Simulation summary

compound & space group & theory & remark & result & experiment \\
\hline
BaLaRuGeO & P4/nmm & DFT (r2SCAN) & the magnetic order is undecided & maximum local magnetic moment 0.09 Bohr magnetons; J$_s$ 0.05 T; absolute value of the spin polarization at E$_F$ 17 %; energy of the lowest non-ferromagnetic order relative to the ferromagnetic state 3 meV per magnetic atom & - \\
MgZnNiO$_3$ & P3m1 & hybrid DFT (HSE06) & the magnetic order is undecided & maximum local magnetic moment 1.71 Bohr magnetons; J$_s$ 0.00 T; energy of the lowest non-ferromagnetic order relative to the ferromagnetic state 0.0 meV per magnetic atom & - \\
IrO$_3$ & Pnna & DFT (r2SCAN) & the magnetic order is undecided & maximum local magnetic moment 0.36 Bohr magnetons; J$_s$ 0.00 T; energy of the lowest non-ferromagnetic order relative to the ferromagnetic state -3 meV per magnetic atom & - \\
Mg$_8$TcCd$_8$Sn$_{15}$As$_{32}$ & P-4 & r2SCAN+rVV10 & - & maximum local magnetic moment 0.58 Bohr magnetons; J$_s$ 0.00 T; energy of the lowest non-ferromagnetic order relative to the ferromagnetic state -1 meV per magnetic atom & - \\
Co2SiN3 & Cmc21 & DFT (r2SCAN) & - & maximum local magnetic moment 2.11 Bohr magnetons; J$_s$ 0.00 T; absolute value of the spin polarization at E$_F$ 0.00 %; energy of the lowest non-ferromagnetic order relative to the ferromagnetic state -243 meV per magnetic atom & - \\
SrCaCuO2I2 & I4mm & r2SCAN+U+rVV10 & - & maximum local magnetic moment 0.58 Bohr magnetons; J$_s$ 0.00 T; energy of the lowest non-ferromagnetic order relative to the ferromagnetic state -165 meV per magnetic atom & - \\
CaLaSi$_2$Te$_6$ & R3 & r2SCAN+rVV10 & the magnetic order is undecided & maximum local magnetic moment 0.05 Bohr magnetons; J$_s$ 0.03 T; absolute value of the spin polarization at E$_F$ 18 % & - \\
Sc$_{11}$W$_5$O$_{32}$ & P2 & r2SCAN+U & the magnetic order is undecided & maximum local magnetic moment 0.45 Bohr magnetons; J$_s$ 0.02 T; energy of the lowest non-ferromagnetic order relative to the ferromagnetic state 0.0 meV per magnetic atom & - \\
Ni$_2$InO$_4$ & Fd-3m & DFT (r2SCAN) & - & maximum local magnetic moment 1.32 Bohr magnetons; J$_s$ 0.46 T; absolute value of the spin polarization at E$_F$ 100 %; energy of the lowest non-ferromagnetic order relative to the ferromagnetic state 10 meV per magnetic atom & - \\
LiGe$_{10}$MoTe$_8$Se$_4$ & Cm & r2SCAN+rVV10 & - & maximum local magnetic moment 2.06 Bohr magnetons; J$_s$ 0.00 T; energy of the lowest non-ferromagnetic order relative to the ferromagnetic state -5 meV per magnetic atom & - \\
ScNbFeAl$_3$ & R3m & DFT (r2SCAN) & - & maximum local magnetic moment 2.60 Bohr magnetons; J$_s$ 0.45 T; absolute value of the spin polarization at E$_F$ 23 %; energy of the lowest non-ferromagnetic order relative to the ferromagnetic state 4 meV per magnetic atom & - \\
MnPtSb & F-43m & DFT (r2SCAN) & - & maximum local magnetic moment 4.13 Bohr magnetons; J$_s$ 0.81 T; absolute value of the spin polarization at E$_F$ 43 %; energy of the lowest non-ferromagnetic order relative to the ferromagnetic state 123 meV per magnetic atom & ordered moment = 4.02 μB (for Mn, the spin part alone, by x-ray magnetic circular dichroism), saturation magnetisation = 0.691 T (bulk value, approximate) \\
Sr$_8$Cu$_4$(NO$_4$)(AsO$_4$)$_7$ & Pm & DFT-PBEsol & - & maximum local magnetic moment 0.57 Bohr magnetons; J$_s$ 0.00 T; energy of the lowest non-ferromagnetic order relative to the ferromagnetic state -32 meV per magnetic atom & - \\
Ba$_6$MgNi$_2$W$_3$O$_{18}$ & I4/mmm & DFT (r2SCAN) & - & maximum local magnetic moment 1.68 Bohr magnetons; J$_s$ 0.00 T; energy of the lowest non-ferromagnetic order relative to the ferromagnetic state -17 meV per magnetic atom & - \\
LiNi$_4$O$_8$ & C2/m & r2SCAN+U & the magnetic order is undecided & maximum local magnetic moment 0.96 Bohr magnetons; J$_s$ 0.09 T; energy of the lowest non-ferromagnetic order relative to the ferromagnetic state 1 meV per magnetic atom & - \\
NiMnO$_2$ & R-3m & DFT (r2SCAN) & - & maximum local magnetic moment 4.09 Bohr magnetons; J$_s$ 0.00 T; energy of the lowest non-ferromagnetic order relative to the ferromagnetic state -153 meV per magnetic atom & - \\